{"formula": "PbTe", "sg": "I4/mmm, no. 139", "case": "Vac_Te⁰, Pb-rich chemical potentials, 32 atoms per supercell, biaxial ε∥ = +1% in (001)", "xc": "LDA", "remark": "doubtful", "ΔEf [eV]": 1.4}
{"formula": "silver subfluoride (Ag₂F)", "xc": "r²SCAN", "lattice parameter a [Å]": 2.995, "c [Å]": 5.722, "measured": "a = 2.989 Å (anti-CdI2 type)"}
{"formula": "CoGe₂Ni", "sg": "Pmn2₁, no. 31", "case": "Vac_Co⁰, periodic cell with 32 atoms", "xc": "GGA-PBEsol", "average DOS within approximately ±0.4 eV of the Fermi level [states/eV per atom]": 0.432}
{"formula": "C₂Li₄O₅S", "sg": "C2, no. 5", "xc": "HSE06@PBE", "calculated E_gap [eV]": 5.3}
{"formula": "ε-GaSe", "case": "atomically thin sheet, 4-layer stack", "xc": "revPBE+D3(BJ)", "electron affinity [eV]": 3.9, "measured": "GaSe (phase not stated): electron affinity = 3.35 eV"}
{"formula": "ZrSnO4", "sg": "I41/a", "xc": "HSE06@PBE", "calculated E_gap [eV]": 5.0}
{"formula": "Ni3Sn4", "sg": "C2/m", "case": "(001) surface, 5.0 Å film", "xc": "GGA-PBEsol", "surface energy σ [J m⁻²]": 1.0}
{"formula": "Au₅Sb", "sg": "R32, no. 155", "case": "P_Sb, substitution level 1/4", "xc": "GGA-PBEsol", "ΔE_sub [eV]": 0.8}
{"formula": "As₂Cl₂CoP", "sg": "C2, no. 5", "case": "atomically thin sheet, 1L", "xc": "rev-vdW-DF2", "ΔEf [eV per atom]": -0.2}
{"formula": "rock-salt SeSr", "sg": "Fm3̄m, no. 225", "case": "(110)-oriented surface, 6.6 Å thick film", "xc": "PBE0@PBE", "calculated min. direct gap [eV]": 2.685, "measured": "bulk SeSr (NaCl structure, Fm-3m): smallest direct gap = 4.47 eV (2 K, at X)"}
{"formula": "CdI2-type HfSe₂", "case": "atomically thin sheet, 4-layer stack", "xc": "HSE06@PBE", "electron affinity [eV]": 4.7}
{"formula": "HfS₃", "sg": "P2₁/m, no. 11", "case": "atomically thin sheet, 1L", "xc": "LDA", "calculated min. direct gap [eV]": 0.979, "measured": "HfS3 (monoclinic ZrSe3-type, P21/m): smallest direct gap = 2.3 eV (nanostructure, UV-vis-NIR absorption)"}
{"formula": "ordered W₀.₅Mo₀.₅Te₂", "sg": "Pmma, no. 51", "case": "atomically thin sheet, 1L", "xc": "WC", "electron affinity [eV]": 3.7}
{"formula": "marcasite-type CoTe₂", "xc": "GGA-PBEsol", "average DOS within approximately ±0.2 eV of the Fermi level [states/eV per atom]": 0.824, "spin polarisation in the vicinity of the Fermi level [%]": -6.55, "largest atomic spin magnetic moment [μ_B]": 0.313}
{"formula": "ordered PbS₀.₈Te₀.₂", "sg": "I4/m, no. 87", "case": "Vac_Pb⁰ (next to 4 S and 2 Te), pure-element reservoirs, 30-atom supercell", "xc": "LDA", "ΔEf [eV]": 1.6}
{"formula": "HfMoN₂", "sg": "P6̄m2, no. 187", "case": "(112̄0)-oriented surface, 9.1 Å thick film", "xc": "GGA-PBE", "surface energy σ [J m⁻²]": 1.3}